Computed values

According to r²SCAN, hexagonal Ru12La2P7 in No. 174 has a N(E_F) of 0.42 per eV per atom.

According to r²SCAN, AgCu2AlSe4 in I-42m has a free-carrier plasma frequency of 2.82 eV, a root-mean-square Fermi velocity of 2.84 ×10⁵ m/s, a ρ_0 × λ of 20.0 ×10⁻¹⁶ Ω m², a lowest Drude plasma frequency of 2.70 eV, an ω_p,max of 2.88 eV and a product of bulk resistivity and mean free path (ρ_0λ) along the optimal axis of 19.3 ×10⁻¹⁶ Ω m².

At the r2SCAN+U+rVV10 level, monoclinic K2Cu(C2O4)2·4H2O in No. 14 shows a formation enthalpy of -1.30 eV atom⁻¹.

According to r2SCAN+U, tetragonal Mn3Cs4F10 in No. 139 has a m*_DOS (electrons) of 0.46 m0, an effective conduction band density of states (300 K) of 7.7e+18 cm⁻³, a separation between the lowest conduction band and the next one of the same spin of 0.50 eV, a m_h of 37 m0, a m_h* (DOS) of 15 m0 and an effective density of states in the valence band at 300 K of 1.5e+21 cm⁻³.

According to r²SCAN, Pd5Ag5Au2 in C2/m has a mean atoms-in-molecules (AIM) charge on Pd of -0.08 e, a mean atoms-in-molecules (AIM) charge on Ag of 0.18 e and a mean atoms-in-molecules (AIM) charge on Au of -0.23 e.

According to r²SCAN, monoclinic ordered YSn0.5Si0.5 in No. 11 has a Fermi-level density of states g(E_F) in the presence of SOC of 0.47 per eV per atom.

According to r²SCAN, tetragonal Zn2AuSrGe in No. 107 has a real part ε_1 of the complex permittivity for 633 nm light of 7.3 and an Im(ε) at 633 nm of 18.

At the r²SCAN level, D019 MgCd3 in P63/mmc shows an average volume per atom of 21.0 Å³ per atom. Measurements on it find a volume of 21.22 Å³/atom (diffraction).

At the r²SCAN level, rhombohedral V3TiGaSe8 in No. 160 shows a magnetic polarization J of 0.25 T.

According to r²SCAN, monoclinic CoVAs in No. 11 has a net magnetic moment μ of 0.00 μB per atom.

According to r²SCAN, tetragonal In12ScSr3 in No. 123 has an unscreened intraband plasma energy of 5.47 eV, a smallest eigenvalue of the unscreened plasma frequency tensor of 5.05 eV, a ħω of the lowest plasmon of 11.49 eV, a Q_LSP (−ε′/ε″) at 633 nm of 1.3, a solar absorptance α_s (opaque) of 22 % and a visible transmittance T_vis at a film thickness of 10 nm of 24 %.

At the r²SCAN level, tetragonal PdNiCaSi2 in No. 119 shows a free-carrier plasma frequency of 5.22 eV, a root-mean-square Fermi velocity of 5.64 ×10⁵ m/s, a ρ_0 × λ of 10.5 ×10⁻¹⁶ Ω m², a lowest Drude plasma frequency of 5.21 eV, an ω_p,max of 5.25 eV and a product of bulk resistivity and mean free path (ρ_0λ) along the optimal axis of 9.88 ×10⁻¹⁶ Ω m².

At the r²SCAN level, tetragonal Sc5Se4 in No. 87 shows a stiffness matrix element C16 of 1.8 GPa.

According to r2SCAN+rVV10, monoclinic SnRb2AsH in No. 11 has a m*_DOS (electrons) of 0.50 m0, an effective conduction band density of states (300 K) of 8.8e+18 cm⁻³, an energy of the next conduction band above the lowest one of 0.30 eV, a m_h of 0.64 m0, a m_h* (DOS) of 0.83 m0 and an effective density of states in the valence band at 300 K of 1.9e+19 cm⁻³.

At the r²SCAN level, tetragonal In2ZnRh3 in No. 123 shows a Rh 4d PDOS per atom integrated over occupied states of 8.6, an E_F-referenced center of mass of the occupied Rh 4d partial DOS of -2.28 eV, a Zn 3d PDOS per atom integrated over occupied states of 10, an E_F-referenced center of mass of the occupied Zn 3d partial DOS of -6.99 eV, an In 5s PDOS per atom integrated over occupied states of 1.0 and an E_F-referenced center of mass of the occupied In 5s partial DOS of -6.85 eV.

According to r²SCAN, tetragonal CoUAs2 in No. 129 has a mean interband ε″ (800–2500 nm) of 25.